Simulation summary

Compound	Space group	Theory	Atomic volume [Å^3/atom]	expt.
tetragonal zircon BiVO4	I41/amd	r²SCAN	14.3	volume 14.63 Å³/atom (diffraction)
Ti3CuAl2N	Fd-3m	r²SCAN	13.2	-
GaAlAsP	R3m	r²SCAN	21.6	-
Ba3NF3	Pm-3m	r²SCAN	24.0	-
KNbO3	Pm-3m	B3LYP	12.9	KNbO3 (P4mm): volume 12.98 Å³/atom (diffraction)
Ca2Pd2Sn	C2/c	r²SCAN	22.8	-
K5AsS4Br2	Amm2	r2SCAN+rVV10	32.1	-
CaRhSi2	Cmcm	r²SCAN	18.1	-